DFT results

- In5 P3 S3 in #25: r²SCAN+rVV10 average volume per atom 26.2 Å³/atom
- Al1 Na1 Se2 in #140: r2SCAN meta-GGA average volume per atom 23.1 Å³/atom; vs experimental value: Al1 Na1 Se2 (C2/c): volume = 24.88 Å³/atom (diffraction)
- B2 Ca1 Ir3 in #191: r2SCAN meta-GGA average volume per atom 13.3 Å³/atom
- sarcopside-type Ni3(PO4)2: r²SCAN+U average volume per atom 10.7 Å³/atom; vs experimental value: volume = 10.65 Å³/atom (diffraction)
- Mn1 Nd1 Si2 in #63: r2SCAN meta-GGA average volume per atom 18.5 Å³/atom
- As4 Sr3 in #43: r2SCAN meta-GGA average volume per atom 28.8 Å³/atom; vs experimental value: volume = 28.30 Å³/atom (diffraction)
- Al1 As4 In3 in #215: r²SCAN+rVV10 average volume per atom 28.7 Å³/atom
- Cr2IrB2 in Pnnm: r2SCAN meta-GGA average volume per atom 9.9 Å³/atom
- Al4 C4 Si1 in #62, non-spin-polarized: r2SCAN meta-GGA average volume per atom 11.2 Å³/atom; vs experimental value: Al4 C4 Si1 (P63mc): volume = 11.20 Å³/atom (298 K, diffraction)
- Pt3 Si5 Sr2 in #72: r2SCAN meta-GGA average volume per atom 18.1 Å³/atom
- Ba1 O6 Ta2 in #162: HSE06 hybrid DFT average volume per atom 15.7 Å³/atom
- K2 P2 Si1 in #72: LAK average volume per atom 27.0 Å³/atom
- F6 Mn2 Pb1 in #162: r2SCAN meta-GGA average volume per atom 15.4 Å³/atom
- F6 Mn1 in #2: r²SCAN+U average volume per atom 12.2 Å³/atom
- Al1 Cs3 Te3 in #14: r²SCAN+rVV10 average volume per atom 44.3 Å³/atom; vs experimental value: volume = 44.95 Å³/atom (293 K, diffraction)
- Bi2 Mo1 O6 in #64: r2SCAN meta-GGA average volume per atom 13.4 Å³/atom; vs experimental value: Bi2 Mo1 O6 (Pca21): volume = 13.59 Å³/atom (diffraction)
- Fe1 La1 Si1 in #129, non-spin-polarized: r2SCAN meta-GGA average volume per atom 20.1 Å³/atom
- Al12 Fe1 in #204: r2SCAN meta-GGA average volume per atom 15.8 Å³/atom
- Co3 Ga8 Y3 in #71: r2SCAN meta-GGA average volume per atom 17.0 Å³/atom
- Cu8 Hf1 Mg3 in #156: r2SCAN meta-GGA average volume per atom 14.0 Å³/atom
- As1 Ti1 Zr1 in #139: r2SCAN meta-GGA average volume per atom 17.7 Å³/atom
- beta-brass (CuZn) in Pm-3m: r2SCAN meta-GGA average volume per atom 12.4 Å³/atom; vs experimental value: volume = 12.77 Å³/atom (diffraction)
- H2 Ti3 in #71: r2SCAN meta-GGA average volume per atom 11.4 Å³/atom
- CaAlSiO4(OH) in P212121: r2SCAN meta-GGA average volume per atom 9.5 Å³/atom; vs experimental value: volume = 9.51 Å³/atom (diffraction)
- Sc3P2 in Pnma: r2SCAN meta-GGA average volume per atom 19.0 Å³/atom
- Ba2 O1 Te1 in #129: r2SCAN meta-GGA average volume per atom 32.4 Å³/atom; vs experimental value: volume = 31.49 Å³/atom (200 K, diffraction)
- La1 O6 Ru1 Sr1 Zn1 in #7: HSE06 hybrid DFT average volume per atom 12.3 Å³/atom
- K4NaCl5 in R-3m: r²SCAN+rVV10 average volume per atom 28.3 Å³/atom
- Al1 Ga2 In1 O6 in #15: r2SCAN meta-GGA average volume per atom 11.0 Å³/atom
- Nb1 Si1 Ti2 in #63: r2SCAN meta-GGA average volume per atom 16.3 Å³/atom
- Cu1 N2 Ni1 Sr2 in #47: r2SCAN meta-GGA average volume per atom 16.9 Å³/atom
- Ba1 Mg2 O7 Si2 in #15: r2SCAN meta-GGA average volume per atom 13.2 Å³/atom; vs experimental value: volume = 13.19 Å³/atom (diffraction)